Simulation summary

trigonal Li₆NI₃ in P3̄m1, no. 164 by DFT-r2SCAN -> formation energy -1.06 eV per atom
tetragonal Pt₅PdCo₂ in I4/mmm, no. 139, under uniaxial strain of +2.4% in the [001] direction by DFT-PBEsol (remark: without LO-TO splitting) -> maximum zone-center phonon frequency (no LO-TO splitting) 237 cm^-1
tetragonal CuAu₃Mn₂ in P4/mmm, no. 123 by DFT (LDA) (remark: doubtful: it includes the strain energy of another functional's geometry) -> formation energy 0.13 eV per atom
CsRbLi2Te2 in P4mm by DFT-PBEsol -> electron effective mass 0.24 m_0
In3GaAl2P4As2 in Cm by vdW-DF3-opt1 -> m_h* (harmonic average over directions) 0.148 m_0
paramontroseite vanadium dioxide, under biaxial strain of +1.2% in the (010) plane by HSE12s (remark: doubtful) -> computed bandgap energy 1.94 eV; vs experiment: unstrained VO2 (monoclinic): band gap 0.7 eV (semiconducting phase below 67 C)
hexagonal PbSn₂Si in P6̄m2, no. 187, under uniaxial strain of -3% in the [0001] direction by DFT-PBEsol -> strain energy 6.802 meV per atom, uniaxial normal stress (compression negative) -2.361 GPa
cubic SnMg₇ in Fm3̄m, no. 225 by DFT-r2SCAN -> formation energy -0.03 eV per atom
tetragonal ZrHf₂C₂N in I4mm, no. 107 by HISS+SOC -> DOS within ~0.2 eV of E_F 0.152 states/eV per atom
rhombohedral ordered Cd₀.₂₅Hg₀.₇₅Se₀.₇₅Te₀.₂₅ in R3m, no. 160 by Stillinger-Weber (force field) -> compression modulus 49 GPa
Ca2VNi2 in C2/m by DFT-PBEsol -> DOS within ~0.4 eV of E_F 0.921 states/eV per atom, modulus of rigidity (Hill average) 29.47 GPa, polycrystalline Young's modulus (Hill) 77.18 GPa, highest Γ-point phonon frequency of the simulation cell 248.2 cm^-1, largest on-site spin moment 1.576 Bohr magnetons, Poisson's ratio ν_H in the Hill approximation 0.309
triclinic ordered CdNSe₁.₅S₁.₅ in P1, no. 1 by HSE06+D3(BJ) -> computed bandgap energy 0.00 eV
rhombohedral CuLuOS in R3̄m, no. 166 by DFT-PBEsol -> formation energy -2.05 eV per atom
tetragonal In (indium) in I4/mmm, no. 139, under biaxial strain of +3% in the (100) plane by DFT-PBEsol -> DOS within ~0.2 eV of E_F 0.437 states/eV per atom, average electron speed at the Fermi level 15.27 10⁵ m/s, direction-averaged Drude plasma frequency 10.33 eV, orientationally averaged ρλ figure of merit 7.233 10⁻¹⁶ Ω m², ⟨σ_∥⟩ (tension positive) 2.077 GPa; vs experiment: unstrained In (I4/mmm): plasma energy 10.9 eV (unrestricted Drude plus two-Lorentz fit)
orthorhombic ordered BeMgS₀.₅Te₁.₅ in Pmm2, no. 25 by BLYP+D4 -> electron effective mass 0.38 m_0
monoclinic ordered In₀.₇₅Ga₀.₂₅Se₀.₂₅S₀.₇₅ in Pm, no. 6, under biaxial strain of -2% in the (001) plane by DFT-PBEsol (remark: doubtful: it relaxed to a cell whose proportions differ from the given one's by over 8%) -> lowest Γ-point phonon frequency excluding acoustic modes (imaginary reported as negative) 43.20 cm^-1
rhombohedral Bi₂MgTe₄ in R3̄m, no. 166 by HSE06+D3 -> average volume per atom 32.1 Å³ per atom
orthorhombic In₂AlCo₄Ge in Pmmm, no. 47 by DFT (LDA) -> DOS within ~0.2 eV of E_F 0.644 states/eV per atom, spin polarization near the Fermi level 21.78 %, largest on-site spin moment 0.510 Bohr magnetons
trigonal ordered HgSe₀.₂₅Te₀.₇₅ in P3m1, no. 156 by DFT-r2SCAN (remark: without LO-TO splitting) -> maximum zone-center phonon frequency (no LO-TO splitting) 158 cm^-1
orthorhombic NiCo₃Fe₆ in Amm2, no. 38 by DFT (LDA) (remark: doubtful: it includes the strain energy of another functional's geometry) -> formation energy 0.08 eV per atom
trigonal Hg₂Au₂YMg in P3̄m1, no. 164, at the lattice parameters of MgYAu₂Zn₂ by AM05 -> DOS within ~0.2 eV of E_F 0.423 states/eV per atom
rhombohedral LaGaO3 in R-3c, +1.2% biaxial strain in the (0001) plane by TASK -> computed bandgap energy 5.17 eV; vs experiment: unstrained LaGaO3 (orthorhombic perovskite, Pnma): band gap 4.4 eV
orthorhombic In₄Sr₃ in Immm, no. 71 by WC (remark: doubtful: it relaxed to a cell whose proportions differ from the given one's by over 8%; without LO-TO splitting) -> maximum zone-center phonon frequency (no LO-TO splitting) 159 cm^-1
trigonal Pt₃NbS₈ in P3̄m1, no. 164, at the lattice parameters of NbSn₃S₈ by DFT-HSE06 -> DOS within ~0.4 eV of E_F 0.275 states/eV per atom